DFT results

formula; space group; case; expt.; method; volume [Å³ per atom]
Ga7N2P2As3; R3m; +0.75% biaxial strain in the (0001) plane; -; r2SCAN; 18.9
rhombohedral HgS4TeZn4; R3m; -; -; PET-MAD-S 1.6+D3(BJ) (machine-learned potential); 22.1
orthorhombic Ag4Cu; Fmmm; -; -; HSE12s; 16.8
rhombohedral CrMo2O6V; R3; pressurized to 6 GPa; -; r2SCAN+rVV10; 9.5
rhombohedral ordered Sc0.5Al0.5N; R3m; pressurized to 6 GPa; -; TPSS; 12.2
rhombohedral Ba2Cl6RbTl; R3; -; -; r2SCAN; 38.4
Ti4Ru4C3N; I4mm; -; -; PBEsol; 11.2
rhombohedral F6NiSn; R-3; -; volume 13.18 Å³/atom (diffraction); PBEsol; 13.0
rhombohedral ordered Mg0.5Cd0.5O; R-3m; -; -; LAK; 11.5
BaTiF6; Fm-3m; -; -; PBEsol; 21.9
Ti2Se; P63/mmc; -; Ti2Se (Pnnm): volume 16.46 Å³/atom (diffraction); r2SCAN; 17.5
tetragonal S2TeZn3; I-4m2; -; -; HSE06; 22.7